[PET-OMat-S (machine-learned potential)] 2H-zinc(II) selenide: average volume per atom = 24 Å3/atom [experiment: volume 22.39 Å³/atom (diffraction)]
[DFT (PBE)] Ti4Si3Ge (space group C2/m): average volume per atom = 15 Å3/atom
[PBE+U] cubic HfSiO4 (hafnium orthosilicate) (space group F-43m, #216): average volume per atom = 24 Å3/atom [experiment: HfSiO4 (I41/amd): volume 10.73 Å³/atom (diffraction)]
[DFT (PBE)] WC-type tungsten mononitride, +1% uniaxial strain along [1-100]: average volume per atom = 10 Å3/atom [experiment: unstrained WN (P-6m2): volume 10.23 Å³/atom (diffraction)]
[DFT (PBE)] tetragonal Pb2SnSe2Te (space group I4/mmm, #139): average volume per atom = 31 Å3/atom
[DFT (PBEsol)] monoclinic In3Ga3P2As4 (space group Cm, #8): average volume per atom = 24 Å3/atom
[Tersoff (force field)] alpha-cristobalite SiO2 (space group P41212), -1% biaxial strain in the (100) plane: average volume per atom = 15 Å3/atom [experiment: unstrained SiO2 (P41212): volume 14.36 Å³/atom (301 K, diffraction)]
[r2SCAN+SOC] GeTiO3 (space group P4mm): average volume per atom = 13 Å3/atom
[MACE-MPA-0+D3(BJ) (machine-learned potential)] hexagonal ordered W0.5Mo0.5SSe (space group P-6m2, #187): average volume per atom = 19 Å3/atom
[Stillinger-Weber (force field)] monoclinic ordered Cd0.75Hg0.25S (space group Pm, #6): average volume per atom = 25 Å3/atom
[PET-OMat-S (machine-learned potential)] orthorhombic FeCoB2 (space group Pmn21, #31): average volume per atom = 8 Å3/atom
[PET-OMat-S (machine-learned potential)] orthorhombic ordered Ta5Ge1.5Si1.5 (space group Fmm2, #42), +3% uniaxial strain along [001]: average volume per atom = 17 Å3/atom